PBEsol gives pyrophanite (MnTiO3) (R-3) a lattice parameter along the a axis of 5.072 Å and a lattice parameter c of 14.081 Å. In the lab, it shows a = 5.139, c = 14.286 Å (diffraction).

r2SCAN0 predicts that NaYTe4O10 (P42/nbc) has a lattice parameter along the a axis of 8.942 Å and a lattice parameter c of 13.318 Å. As measured, it has a = 8.934, c = 13.485 Å (298 K, diffraction).

revPBE gives PrAs (Fm-3m) a lattice parameter along the a axis of 6.128 Å. In the lab, PrAs (Fm-3m) shows a = 6.01 Å (NaCl type, 298 K).

vdW-DF2 gives Fe7C3 (Pnma) a lattice parameter along the a axis of 4.647 Å, a cell parameter along the b axis of 7.011 Å and a lattice parameter c of 11.978 Å. When it is measured, a = 4.537, b = 6.892, c = 11.913 Å (diffraction, on the paper's own axes).

B3LYP predicts that CdCl2-type NiCl2 (remark: it relaxed far from the starting structure) has a lattice parameter along the a axis of 3.555 Å and a lattice parameter c of 25.580 Å. As measured, NiCl2 (R-3m) has a = 3.478, c = 17.41 Å.

OFR2 gives L12 Ni3Si a lattice parameter along the a axis of 3.461 Å. Experimentally, it has a = 3.5 Å (L1_2).

optB86b-vdW gives MnB4 (P21/c) a lattice parameter along the a axis of 5.434 Å, a cell parameter along the b axis of 5.350 Å, a lattice parameter c of 5.467 Å and a lattice angle β of 114.87 degrees. In experiments on MnB4 (P21/c), a = 5.896, b = 5.367, c = 5.503 Å (monoclinic, P2_1/c setting, powder XRD, on the paper's own axes).

vdW-DF-cx gives millerite (NiS) (R3m) a lattice parameter along the a axis of 9.451 Å and a lattice parameter c of 3.114 Å. Experiment gives it a = 9.616, c = 3.152 Å (millerite, 298 K, X-ray diffraction).

B3LYP gives Sc5Ge3 (P63/mcm) a lattice parameter along the a axis of 7.971 Å and a lattice parameter c of 5.967 Å. In the lab, it shows a = 7.939, c = 5.883 Å (Mn5Si3 type, x-ray diffraction).

r2SCAN gives GaV4S8 (F-43m) a lattice parameter along the a axis of 9.705 Å. Measurements on it find a = 9.665 Å (295 K, synchrotron powder X-ray diffraction).

rev-vdW-DF2 predicts that CsInCl3 (I4/m) has a lattice parameter along the a axis of 16.956 Å and a lattice parameter c of 11.041 Å.

HSE06 gives α-GaN a lattice parameter along the a axis of 3.185 Å and a lattice parameter c of 5.177 Å. In the lab, it shows a = 3.19, c = 5.189 Å (wurtzite, 298 K).

r2SCAN+D3 gives LiYF4 (I41/a) a lattice parameter along the a axis of 5.136 Å and a lattice parameter c of 10.706 Å. Experimentally, it has a = 5.18, c = 10.74 Å (tetragonal, single crystal).

revPBE predicts that Ba2B10O17 (P-1) (remark: it relaxed far from the starting structure) has a lattice parameter along the a axis of 6.866 Å, a cell parameter along the b axis of 10.360 Å, a lattice parameter c of 10.411 Å, a unit cell angle ∠(b, c) of 74.66 degrees, a lattice angle β of 82.38 degrees and a lattice angle γ of 71.59 degrees.

B3LYP gives CsCl-type CsAu (Pm-3m) a lattice parameter along the a axis of 4.522 Å. In experiments on it, a = 4.263 Å (X-ray diffraction).

r2SCAN+rVV10 predicts that chalcopyrite CdSnAs2 (I-42d) has a lattice parameter along the a axis of 6.116 Å and a lattice parameter c of 11.964 Å. Experiment gives it a = 6.092 Å (chalcopyrite, X-ray diffraction).

r2SCAN predicts that HfRh3 (Pm-3m) has a lattice parameter along the a axis of 3.916 Å. In experiments on it, a = 3.916 Å (Cu3Au type).

BEEF-vdW gives geversite (PtSb2) a lattice parameter along the a axis of 6.613 Å. When it is measured, a = 6.442 Å (diffraction).

vdW-DF2 gives spinel FeV2O4 a lattice parameter along the a axis of 8.573 Å. Experimentally, FeV2O4 (Fd-3m) has a = 8.49 Å (H1_1 (spinel type), diffraction).

r2SCAN+D4 predicts that EuAuSb (P63/mmc) has a lattice parameter along the a axis of 4.687 Å and a lattice parameter c of 8.355 Å. In experiments on it, a = 4.669, c = 8.486 Å (Ni2In type, powder, X-ray diffraction).

revPBE gives rock-salt TiC (Fm-3m) a lattice parameter along the a axis of 4.352 Å. As measured, it has a = 4.33 Å (NaCl type, powder, ball-milled 5 h, nominal composition Ti55C45, XRD).

PBEsol predicts that diamond-cubic Ge has a lattice parameter along the a axis of 5.676 Å. As measured, it has a = 5.65 Å (diamond, 290 K).

revPBE+D3 gives matlockite-type LaOCl a lattice parameter along the a axis of 4.101 Å and a lattice parameter c of 6.879 Å. As measured, it has a = 4.119, c = 6.883 Å (298 K).

PBE+D3 gives alpha-V2C a lattice parameter along the a axis of 4.494 Å, a cell parameter along the b axis of 5.679 Å and a lattice parameter c of 4.974 Å. As measured, V2C (Pbcn) has a = 4.567, b = 5.744, c = 5.026 Å (diffraction, on the paper's own axes).

SCAN gives Cr3B4 (Immm) a lattice parameter along the a axis of 2.903 Å, a cell parameter along the b axis of 3.076 Å and a lattice parameter c of 12.812 Å. In experiments on it, a = 2.949, b = 2.992 Å (powder, X-ray diffraction, on the paper's own axes).

PBE gives C14 CaMg2 a lattice parameter along the a axis of 6.248 Å and a lattice parameter c of 10.035 Å. As measured, it has a = 6.232, c = 10.12 Å (MgZn2 type (C14)).

LAK predicts that AuTeI (P21/c) has a lattice parameter along the a axis of 7.726 Å, a cell parameter along the b axis of 8.004 Å, a lattice parameter c of 7.463 Å and a lattice angle β of 106.92 degrees. Experimentally, AuTeI (P21/c) has a = 7.313, b = 7.624, c = 7.255 Å (crystal structure determination, on the paper's own axes).

BEEF-vdW predicts that CrP4 (C2/c) has a lattice parameter along the a axis of 5.208 Å, a cell parameter along the b axis of 10.790 Å, a lattice parameter c of 5.773 Å and a lattice angle β of 110.62 degrees. Experimentally, CrP4 (C2/c) has a = 5.191, b = 10.76, c = 5.771 Å (on the paper's own axes).

LDA predicts that CaBi2 (Cmcm) has a lattice parameter along the a axis of 4.649 Å, a cell parameter along the b axis of 16.638 Å and a lattice parameter c of 4.465 Å. Experiment gives it a = 4.697, b = 17.069, c = 4.613 Å (diffraction, on the paper's own axes).

optB86b-vdW gives 2H-MoSe2 a lattice parameter along the a axis of 3.301 Å and a lattice parameter c of 13.053 Å. As measured, it has a = 3.289, c = 12.96 Å (2H hexagonal, single crystal, single-crystal XRD).

r2SCAN gives skutterudite CoSb3 a lattice parameter along the a axis of 9.056 Å. Experiment gives it a = 9.039 Å (skutterudite, 298 K).

LAK predicts that BaMn2Sb2 (I4/mmm) has a lattice parameter along the a axis of 4.497 Å and a lattice parameter c of 14.800 Å. In the lab, it shows a = 4.39, c = 14.28 Å (single crystal, 6 K, single-crystal neutron diffraction).